Co4Fe3 (R3m), neutral V(Co) (next to 2 Co and 6 Fe), 28-site supercell | r2SCAN | average DOS within approximately ±0.4 eV of the Fermi level 0.648 states/eV per atom | degree of spin polarisation around EF -60.55 % | total magnetization of the cell 61.19 Bohr magnetons | largest single-site spin moment (m_max) 2.923 Bohr magnetons
orthorhombic CoLa2O4, S(O) (6-fold site), 1 out of 16 | r2SCAN (remark: doubtful) | average DOS within approximately ±0.4 eV of the Fermi level 0.133 states/eV per atom | degree of spin polarisation around EF -49.62 % | total magnetization of the cell 9.193 Bohr magnetons
PdTa2Se6 (C2/m) | HSEsol | average DOS within approximately ±0.4 eV of the Fermi level 0.110 states/eV per atom
ordered Mg0.5Zn0.5Ga3 (P4/mmm) | vdW-DF3-opt2 | average DOS within approximately ±0.4 eV of the Fermi level 0.374 states/eV per atom
BaIr (P63/mmc), Pd substituting for Ir (site 1 of 2), 1 in 16 | HSE06 (remark: doubtful: the cells may differ in a second way, such as a distortion that only some of them made, so their differences needn't come from the stated change) | average DOS within approximately ±0.4 eV of the Fermi level 0.709 states/eV per atom
MnGe (P213) | N12 | average DOS within approximately ±0.4 eV of the Fermi level 0.875 states/eV per atom | degree of spin polarisation around EF -9.49 % | largest single-site spin moment (m_max) 1.589 Bohr magnetons; vs experimental value: ordered moment 1.81 μB (for Mn, in a model of a helix of constant moment, at 1.8 K, by neutron diffraction, on a powder)
Mg2Cu3Zn (P63/mmc), Au substituting for Zn, 1 in 6 | HSE06 | average DOS within approximately ±0.4 eV of the Fermi level 0.305 states/eV per atom
CdPt5P (P4/mmm), Ga(Cd), 1 out of 4 | r2SCAN | average DOS within approximately ±0.4 eV of the Fermi level 0.355 states/eV per atom
WSc7Si16 (P-1), two dopants in close proximity | HSE06 | average DOS within approximately ±0.4 eV of the Fermi level 0.259 states/eV per atom
CuY2Mg2 (C2/c), neutral Cu(Y), 30-site supercell | HSE06 | average DOS within approximately ±0.4 eV of the Fermi level 0.628 states/eV per atom
Al3PtIr14 (Cmmm), middle impurity pair | SG4 | average DOS within approximately ±0.4 eV of the Fermi level 0.869 states/eV per atom
Pt2WMg (P4/mmm), neutral V(Pt), 32-site supercell | MS0 | average DOS within approximately ±0.4 eV of the Fermi level 0.471 states/eV per atom